Computed values

chalcopyrite CuBS2, [110] axis strained uniaxially by +1%
functional: LDA
cell volume per atom: 13.5 A^3/atom

BaAuO2 [C2/m]
functional: PBEsol
cell volume per atom: 22.6 A^3/atom

alpha-TiPt, [001] axis strained uniaxially by +3%
functional: HSE06
cell volume per atom: 15.5 A^3/atom
experiment: unstrained TiPt (Pm-3m): volume 16.26 Å³/atom (diffraction)

TiTa2W3 [Cmm2]
functional: optB88-vdW
cell volume per atom: 16.8 A^3/atom

Ni3Sb [P6_3/mmc]
functional: HSE06
cell volume per atom: 12.5 A^3/atom
experiment: Ni3Sb (Pmmn): volume 13.02 Å³/atom (diffraction)

Sn4Si3Ge3 [Cm]
functional: GFN1-xTB (tight binding)
cell volume per atom: 26.3 A^3/atom

NiAl2 [Fm-3m]
functional: OFR2
cell volume per atom: 14.8 A^3/atom

ordered LaIn0.5Ga0.5 [P4/mmm]
functional: WC
cell volume per atom: 28.1 A^3/atom

GaAl2As3 [I-4m2], [001] axis strained uniaxially by +1%
functional: PBEsol
cell volume per atom: 22.9 A^3/atom

ordered MgInI1.5Br0.5Cl [Fmmm]
functional: PBEsol
cell volume per atom: 30.6 A^3/atom

ordered CdI1.5Cl1.5 [C2], +1% equibiaxial strain in (001)
functional: PBEsol
cell volume per atom: 42.7 A^3/atom

Si2N2O [Cmc21], +0.8% biaxial strain in the (100) plane
functional: r2SCAN+D3(BJ)-ATM
cell volume per atom: 11.9 A^3/atom
experiment: unstrained Si2N2O (Cmc21): volume 11.76 Å³/atom (diffraction)

BaZn2P2 [P-3m1]
functional: PBEsol
cell volume per atom: 21.4 A^3/atom
experiment: BaZn2P2 (I4/mmm): volume 21.37 Å³/atom (diffraction)

Ca2PtGaO6 [R-3], external pressure of 8 GPa
functional: MACE-MPA-0 (machine-learned potential)
cell volume per atom: 11.2 A^3/atom

HfMo2VC4 [I4/mmm]
functional: PBEsol
cell volume per atom: 10.3 A^3/atom

ordered TiTa0.5Nb0.5N2 [P3m1]
functional: r2SCAN
cell volume per atom: 12.6 A^3/atom

ordered CsNaSe0.5Te0.5 [P4mm]
functional: LDA
cell volume per atom: 33.9 A^3/atom

YLaSi2 [Pmc21]
functional: HSE06
cell volume per atom: 23.7 A^3/atom

Rb2PbZnF6 [Fm-3m], at 7.5 GPa
functional: PBEsol
cell volume per atom: 15.7 A^3/atom

ordered K0.5Li0.5NbO3 [R3m]
functional: r2SCAN
cell volume per atom: 12.7 A^3/atom

ordered In0.25Al0.75Sb0.25As0.75 [Pm]
functional: r2SCAN
cell volume per atom: 25.8 A^3/atom

Sc4In3N7 [Immm]
functional: PBEsol
cell volume per atom: 11.8 A^3/atom

YMn2SnSi [Cmcm]
functional: PBEsol
cell volume per atom: 17.5 A^3/atom

Nb3Al3Si2C4 [P-3m1]
functional: HSE06
cell volume per atom: 12.3 A^3/atom